Computed values

Calculations on a (110)-oriented surface of Hf2MoPd intermetallic (No. 123) (slab thickness = 9.3 Å) with HISS yield a calculated E_g of 0.00 eV.

Calculations on a (101) surface slab of Y5RuAg4 intermetallic (~10 Å thick, indexed on the ordered crystal's axes, outermost Ag replaced by Au) with MGGAC yield a calculated E_g of 0.00 eV.

Measurements on GdNbO4 (C2/c) find a band gap of 4.93 eV (monoclinic fergusonite, powder, UV-vis diffuse reflectance). Calculations on monoclinic GdNbO4 with hybrid DFT (HSE06) yield a calculated E_g of 5.12 eV.

With hybrid DFT (HSE06), we obtain for Fr2NaFeCl6 (francium sodium iron chloride) (No. 225) a calculated E_g of 3.13 eV.

With WC, we obtain for a (110)-oriented surface of MoPt2Ge3 (molybdenum platinum germanide) (No. 26) (slab thickness = 10.1 Å) a calculated E_g of 0.00 eV.

Calculations on SrBaCdPbTe4 (No. 2) with HSEsol yield a calculated E_g of 0.78 eV.

With HSEsol, we obtain for a (11-20)-oriented ordered K1.5Na1.5Bi surface (No. 156) (slab thickness = 14.1 Å) a calculated E_g of 0.37 eV.

With hybrid DFT (HSE06), we obtain for a (100)-oriented CaCu2GeSe4 surface (No. 121) (slab thickness = 15.2 Å) a calculated E_g of 1.82 eV.

With HISS, we obtain for BaAgVTe3 (barium silver vanadium telluride) (No. 11) (remark: doubtful) a calculated E_g of 1.02 eV.

Calculations on ZrFeNi2Pd2 (Imm2) with r²SCAN-L yield a calculated E_g of 0.00 eV.

With hybrid DFT (HSE06), we obtain for ordered Nb0.5Ta0.5GeSb (No. 99) a calculated E_g of 0.00 eV.

Calculations on an ultrathin sheet of TiSnPtS6 (titanium tin platinum sulfide) (No. 146) (number of layers: 2) with HSE06+D3 (remark: doubtful: the cells may differ in a second way, such as a distortion that only some of them made, so their differences needn't come from the stated change) yield a calculated E_g of 1.75 eV.

Calculations on a (001)-oriented surface of RhAg8 intermetallic (No. 139) (slab thickness = 4.1 Å) with N12 yield a calculated E_g of 0.00 eV.

Calculations on Hf6GeAs2 (P-62m) with HSE12s yield a calculated E_g of 0.00 eV.

With hybrid DFT (HSE06), we obtain for a (010)-oriented In2B2As3Sb surface (No. 8) (slab thickness = 9.3 Å) a calculated E_g of 0.76 eV.

With HSE12, we obtain for the (11-20) surface of La2ZnVO6 (R-3) (11.1 Å film) a calculated E_g of 3.20 eV.

Calculations on a (11-20)-oriented surface of MgV4GaC2 (magnesium vanadium gallium carbide) (No. 187) (slab thickness = 4.4 Å) with r²SCAN+D3(BJ)-ATM yield a calculated E_g of 0.00 eV.

With hybrid DFT (HSE06), we obtain for the (11-20) surface of Cd3Zn2Se2Te3 (R3m) (4.4 Å film) a calculated E_g of 2.84 eV.

With v2-sregTM, we obtain for a (110) surface slab of Hf2ZnIn intermetallic (ca. 8 Å thick, outermost indium exchanged for magnesium) a calculated E_g of 0.00 eV.

With hybrid DFT (HSE06), we obtain for Y3MnAl3Si2 (P-62m) (remark: not the ground state) a calculated E_g of 0.00 eV.

With GW (G0W0@r²SCAN), we obtain for K2SnBr4 (potassium tin bromide) (No. 12) a calculated E_g of 4.05 eV.

With DFT (r2SCAN), we obtain for a (100)-oriented surface of CrP2 (chromium phosphide) (No. 12) (slab thickness = 3.5 Å) a calculated E_g of 0.00 eV.

With HSEsol, we obtain for a (0001)-oriented surface of MoRu2 intermetallic (No. 194) (slab thickness = 19.6 Å) a calculated E_g of 0.00 eV.

Calculations on NaS (sodium sulfide) (No. 139) with hybrid DFT (HSE06) yield a calculated E_g of 2.45 eV.

Calculations on CoAu2Sn4 (P-1) with DFT (PBEsol) yield a calculated E_g of 0.00 eV.

Calculations on a (101)-oriented surface of Ti2WSi2 (titanium tungsten silicide) (No. 127) (slab thickness = 10.6 Å) with HISS+SOC yield a calculated E_g of 0.00 eV.

With HISS+SOC, we obtain for Li3Ba2NbN4 (C2/c) a calculated E_g of 3.87 eV.

With HSEsol, we obtain for a (001)-oriented surface of Mg3PdZn intermetallic (No. 12) (slab thickness = 11.3 Å) a calculated E_g of 0.00 eV.

Calculations on VSn2PtS7Te (No. 8) with hybrid DFT (HSE06) yield a calculated E_g of 0.00 eV.

With hybrid DFT (HSE06), we obtain for a (110)-oriented surface of TaWMo intermetallic (No. 107) (slab thickness = 13.5 Å) a calculated E_g of 0.00 eV.

With HSEsol, we obtain for Cs4H3Br (No. 47) a calculated E_g of 3.37 eV.

Measurements on YScO3 (amorphous) find a band gap of 6.0 eV (film). With hybrid DFT (HSE06), we obtain for a (10-11)-oriented surface of YScO3 (yttrium scandium oxide) (No. 148) (slab thickness = 4.5 Å) a calculated E_g of 3.70 eV.